Computed values

formula & symmetry & case & measured & theory & remark & result \\
\hline
monoclinic FeNi$_8$Au$_2$ & C2/m, No. 12 & - & - & MACE-MPA-0 (machine-learned potential) & without LO-TO splitting & highest zone-center phonon frequency 236 cm⁻¹ \\
orthorhombic Zr$_4$N$_4$BrClI$_2$ & Ama2, No. 40 & - & - & SOGGA & - & hole mass (harmonic mean over directions) 0.445 m_e \\
Cu2SnBi & P-3m1 & P-3m1 order with 25% unlike pairs & - & r2SCAN meta-GGA & - & volume 20.0 Å³ per atom \\
FeNi3Si2 & P-6m2 & - & - & DFT (PBEsol) & - & volume 10.7 Å³ per atom \\
D1a WNi$_4$ & - & - & WNi4 (alloy, Fm-3m): Young's modulus = 253 GPa (film, nanoindentation) & MACE-MPA-0 (machine-learned potential) & - & shear modulus (Hill average) 96.87 GPa; Young's modulus (Hill average) 254.6 GPa; elastic constant C11 325.9 GPa; elastic constant C12 166.9 GPa; elastic constant C13 191.2 GPa; elastic constant C33 303.2 GPa \\
monoclinic C$_6$N$_4$ (tetracyanoethylene) & P2$_1$/c, No. 14 & biaxial ε$_∥$ = -0.8%, (010) plane & C6N4 (P21/c): b = 6.21 Å (295 K, X-ray diffraction, on the paper's own axes) & r2SCAN+D3(BJ) & - & lattice constant a 6.799 Å; lattice constant b 6.016 Å; lattice constant c 9.308 Å; density 1.448 g/cm³; mean distance to the nearest neighbour 1.200 Å; shortest distance from C to its first shell of neighbours 1.158 Å \\
Ni2CoCuIn8 & P422 & on the lattice of Ni2AgCuIn8 & - & r2SCAN meta-GGA & - & bulk modulus 59 GPa \\
monoclinic BaNb$_3$O$_8$ & C2/m, No. 12 & - & - & PET-OMat-S (machine-learned potential) & - & volume 18.5 Å³ per atom \\
davemaoite (calcium metasilicate) & Pm$\bar{3}$m, No. 221 & external pressure of 9 GPa & CaSiO3 (P-1) at ambient pressure: volume = 13.36 Å³/atom (diffraction) & CHGNet 0.3.0+D3(BJ) (machine-learned potential) & - & volume 8.7 Å³ per atom \\
Na2ScRuO6 & Fm-3m, no. 225 & - & - & DFT (PBEsol) & - & Poisson's ratio (Hill average) 0.293; longitudinal speed of sound in a polycrystal 7.786 km/s; transverse speed of sound in a polycrystal 4.212 km/s; elastic Debye temperature 612.1 K \\
tetragonal Pb$_2$MgSeTe$_2$ & I4/mmm, No. 139 & lattice fixed to that of Pb$_2$CdSeTe$_2$ & - & OFR2 & - & theoretical smallest direct gap 1.312 eV \\
monoclinic AsSe (arsenic monoselenide) & P2$_1$/c, No. 14 & under uniaxial strain of +2% in the [010] direction & - & rev-vdW-DF2 & - & hole mass (harmonic mean over directions) 0.779 m_e; energy relative to the unstrained cell 0.552 meV/atom; uniaxial stress, positive in tension 0.344 GPa \\